Computed values

HSE gives zinc blende AlP (space group F-43m) (shear strain of +2.4% between the [110] and [001] directions) a calculated band gap of 2.2 eV. In the lab, unstrained AlP (F-43m) shows a band gap of 2.45 eV (300 K, indirect absorption edge).

GGA-PBEsol gives Ru2RhPt (space group P4mm) a volume of 14 Å³/atom.

rigid-ion Morse (force field) predicts that rock salt SrO ((111)-plane biaxial strain: +0.5%) has a volume of 17 Å³/atom. In the lab, unstrained SrO (Fm-3m) shows a volume of 17.18 Å³/atom (diffraction).

r2SCAN+D4 gives B2PSb (space group R3m) (under uniaxial strain of -3% in the [0001] direction) a volume of 14 Å³/atom.

GGA-PBEsol predicts that CsCl-type LuHg (space group Pm-3m) has a formation energy of -0.5 eV/atom.

DFT-LDA gives ScAgSe2 (space group P-3m1) ((0001)-plane biaxial strain: -0.75%) (remark: doubtful: the gap is so narrow that the bands may be inverted) a mean electron effective mass of 0.36 m_e.

MACE-MPA-0 (machine-learned potential) predicts that ZrSiC2 (space group R3m) has a formation energy of 0.1 eV/atom.

r²SCAN gives rock-salt LaAs (space group Fm-3m) a shear modulus (Hill average) of 43.86 GPa, a Young's modulus (Hill average) of 108.8 GPa, an elastic constant C11 of 158.3 GPa, an elastic constant C12 of 25.61 GPa, an elastic constant C44 of 33.05 GPa and a Poisson's ratio (Hill average) of 0.240.